DFT results

compound & symmetry & case & theory & remark & result & expt. \\
\hline
CdCO & I212121 & under biaxial strain of +3% in the (001) plane & GGA-PBEsol & doubtful & lattice constant b 6.626 Å & - \\
cubic barium zirconate & Pm-3m & under biaxial strain of -2% in the (111) plane & HSE06@PBE & - & calculated smallest direct gap 5.111 eV & unstrained BaZrO3 (cubic perovskite, Pm-3m): smallest direct gap = 4.89 eV (UV-visible transmittance) \\
Pt5RuGe2Si & Pm & - & RPBE & - & density of states within about 0.2 eV of the Fermi level 0.538 states/eV per atom & - \\
Zr3CN & R-3 & +1.6% uniaxial strain along [0001] & GGA-PBEsol & - & calculated band gap 0.00 eV & - \\
Ba2SnTiO6 & P4/mmm & - & CHGNet 0.3.0 (machine-learned potential) & - & volume 13.9 Å³/atom & - \\
ordered Hf0.5Ti0.5O2 & Pmc21 & under biaxial strain of +0.75% in the (100) plane & HSE & - & calculated smallest direct gap 4.670 eV & - \\
CoCuSb6 & Pmn21 & - & r²SCAN+rVV10 & - & density of states within about 0.4 eV of the Fermi level 0.470 states/eV per atom & - \\
HgZn5S3Se3 & P3m1 & - & Stillinger-Weber (force field) & - & elastic constant C44 30.58 GPa; Poisson's ratio (Hill average) 0.321; longitudinal speed of sound in a polycrystal 4.678 km/s; transverse speed of sound in a polycrystal 2.404 km/s; elastic Debye temperature 285.0 K & - \\
GeSi4C5 & P3m1 & +1% biaxial strain in the (0001) plane & GGA-PBEsol & - & volume 10.8 Å³/atom & - \\
Si3N4 & P63/m & at 15 GPa, started as P63/m & GFN1-xTB (tight binding) & - & calculated smallest direct gap 5.641 eV & Si3N4 (cubic spinel, Fd-3m) at ambient pressure: band gap = 4.8 eV (powder, soft X-ray absorption and emission spectroscopy) \\
TiWO5 & Amm2 & shear strain of +2.25% between the [100] and [010] directions & GGA-PBEsol & - & mean distance to the nearest neighbour 1.884 Å; shortest distance from W to its first shell of neighbours 1.815 Å; longest distance from W to its first shell of neighbours 2.001 Å & - \\
PbZrO2Se & P4/mmm & - & GGA-PBE & without LO-TO splitting & highest zone-center phonon frequency 381 cm-1 & - \\
AgLiO & P4/mmm & 2.5 GPa & DFT-LDA & - & calculated band gap 0.00 eV & - \\
LiPbN & P42/mmc & at 4.5 GPa & r²SCAN+rVV10 & - & density of states within about 0.2 eV of the Fermi level 0.217 states/eV per atom & - \\
TiTaAg2 & P2/m & - & PET-OMat-S (machine-learned potential) & - & volume 17.5 Å³/atom & - \\
lithium auride (LiAu) & Pm-3m & keeping the LiHg lattice & PET-MAD-S 1.6 (machine-learned potential) & - & elastic constant C11 29.10 GPa; elastic constant C12 29.89 GPa; elastic constant C44 23.20 GPa & - \\